Calculated properties

At the DFT-PBEsol level, barium zincate (Cmcm) (-1% biaxial strain in the (001) plane) shows an energy difference ΔE with respect to the unstrained lattice of 2.596 meV per atom and an average of the two in-plane principal stresses (tension taken as positive) of -2.402 GPa. At the DFT-PBEsol level, ScInSnAl (Pmmm) shows a Debye temperature from elastic constants of 251.0 K. At the DFT-r2SCAN level, ordered LiMgAl0.5Ga0.5O3 (C2) shows an E_f of -2.67 eV atom⁻¹. According to DFT-r2SCAN, tetragonal yttrium dicarbide (I4/mmm) (+1% uniaxial strain along [110]) has a volume per atom of 14.0 Å3/atom. Measurements on unstrained YC2 (I4/mmm) find a volume of 13.95 Å³/atom (diffraction). At the PET-OMat-S (machine-learned potential) level, MgCd2HgSeTe3 (Cm) (remark: without LO-TO splitting) shows a top zone-centre optical mode of 255 1/cm. According to SOGGA, Hg2Zn4SeTe5 (P3m1) has an elastic stiffness c44 of 16.03 GPa, a Poisson's ratio (Hill) of 0.329, a longitudinal sound velocity v_l (polycrystalline) of 3.370 km s⁻¹, a transverse wave speed c_T in a polycrystalline solid of 1.700 km s⁻¹ and a Debye temperature from elastic constants of 185.2 K. According to DFT-r2SCAN, barium triselenide (P-42_1m) (at 0.5 GPa) has a volumetric change of -1.468 %. At the DFT-r2SCAN level, ordered GeS0.5Te0.5 (I-42d) shows a density of 4.893 g/cm³, an average nearest-neighbor distance of 2.644 angstrom, an a-axis lattice constant of 7.133 angstrom, a c of 8.135 angstrom and a mean distance d_avg of the 4 nearest atoms from the Ge site of 2.726 angstrom. At the DFT (LDA) level, rocksalt magnesium selenide (Fm-3m) shows a volume per atom of 19.5 Å3/atom. According to DFT-PBEsol, K2Ag2ThS4 (C2/m) (-1.6% uniaxial strain along [100]) has an energy difference ΔE with respect to the unstrained lattice of 1.467 meV per atom and a uniaxial stress (+ tensile, − compressive) of -1.202 GPa. According to SevenNet-l3i5+D3(BJ) (machine-learned potential), KSbO2 (C2/c) (remark: doubtful: it relaxed to a cell whose proportions differ from the given one's by over 8%) has a highest zone-center phonon frequency of the computed cell of 608.9 1/cm. According to SOGGA, BaFe2C2 (I4/mmm) (+3% biaxial strain in the (001) plane) (remark: without LO-TO splitting) has a top zone-centre optical mode of 606 1/cm. According to DFT (LDA), ordered Cd0.25Hg0.25Zn0.5Te (I-4) has a lowest zone-center optical phonon frequency (negative if imaginary) of 35.03 1/cm. According to TASK, PbSi3 (P3m1) (on the lattice of SnSi3) has an average DOS within approximately ±0.2 eV of the Fermi level of 0.092 states/eV per atom. According to SevenNet-0 (machine-learned potential), SrCu2SiS4 (I-42m) (+3.6% biaxial strain in the (001) plane, other dimensions held) has a lowest zone-center optical phonon frequency (negative if imaginary) of -46.11 1/cm. At the PET-OMAD-S+D3(BJ) (machine-learned potential) level, TaTe2H (R3m) shows an E_f of -0.43 eV atom⁻¹. According to HISS, W2AuPd3 (Pmm2) has a volume per atom of 15.0 Å3/atom. According to PBEsol+D3, BeMgCd2Te2Se2 (Cmm2) has a conduction-band effective mass of 0.12 m₀. At the PET-MAD-S 1.6 (machine-learned potential) level, InGa2P2As (I-4m2) shows an elastic stiffness c44 of 50.68 GPa, a Poisson's ratio (Hill) of 0.258, a Vickers hardness predicted by an empirical model of 5.866 GPa, a longitudinal sound velocity v_l (polycrystalline) of 5.017 km s⁻¹, a transverse wave speed c_T in a polycrystalline solid of 2.866 km s⁻¹ and a Debye temperature from elastic constants of 333.9 K. At the optB88-vdW level, zirconium monotelluride (P4/nmm) (-1.2% biaxial strain in the (001) plane) (remark: without LO-TO splitting) shows a top zone-centre optical mode of 199 1/cm. At the DFT-r2SCAN level, cadmium cyanamide (R-3m) (+0.5% biaxial strain in the (0001) plane) (remark: without LO-TO splitting) shows a top zone-centre optical mode of 2037 1/cm. At the r²SCAN+D4 level, rocksalt gallium nitride (Fm-3m) (+1.5% biaxial strain in the (110) plane) shows a volume per atom of 9.5 Å3/atom. Experiment gives unstrained GaN (P63mc) a volume of 11.52 Å³/atom (diffraction). At the DFT-r2SCAN level, SrAg4Sb2 (R-3m) (+3% uniaxial strain along [11-20]) shows a volume per atom of 23.8 Å3/atom. Experiment gives unstrained SrAg4Sb2 (R-3m) a volume of 23.19 Å³/atom (295 K, diffraction). At the MACE-MPA-0 (machine-learned potential) level, BaSc2Y (P4/mmm) shows a lowest zone-center optical phonon frequency (negative if imaginary) of 50.39 1/cm. At the r²SCAN+rVV10 level, PtZnSi4N4 (P4_2/mcm) shows a volume per atom of 28.5 Å3/atom. At the SevenNet-l3i5+D3(BJ) (machine-learned potential) level, Sc2CuAgSe4 (Cm) (at 6 GPa) shows a volume per atom of 19.6 Å3/atom. At the PBEsol+D3(BJ) level, SrAgO2 (P4/mmm) shows an E_f of -1.61 eV atom⁻¹. At the DFT-r2SCAN level, Al6WO12 (R-3) shows an E_f of -2.96 eV atom⁻¹. At the DFT-PBEsol level, Be2Cd3Se5 (R3m) (on the lattice of Be2Zn3Se5) shows a lowest zone-center optical phonon frequency (negative if imaginary) of -34.81 1/cm. At the DFT-HSE06 level, MnBeZn2O4 (I-42m) (-0.8% uniaxial strain along [110]) shows a lowest zone-center optical phonon frequency (negative if imaginary) of 153.7 1/cm. At the DFT-HSE06 level, AcLuTe3 (Cmcm) shows a density of 7.581 g/cm³, an average nearest-neighbor distance of 3.059 angstrom, an a-axis lattice constant of 4.430 angstrom, a unit-cell parameter b of 14.22 angstrom, a c of 10.91 angstrom and a mean distance d_avg of the 2 nearest atoms from the Te site of 3.020 angstrom. At the DFT-PBEsol level, K6OSI2 (Fm-3m) shows an elastic stiffness c44 of 5.83 GPa, a Poisson's ratio (Hill) of 0.274, a longitudinal sound velocity v_l (polycrystalline) of 3.373 km s⁻¹, a transverse wave speed c_T in a polycrystalline solid of 1.882 km s⁻¹ and a Debye temperature from elastic constants of 191.2 K.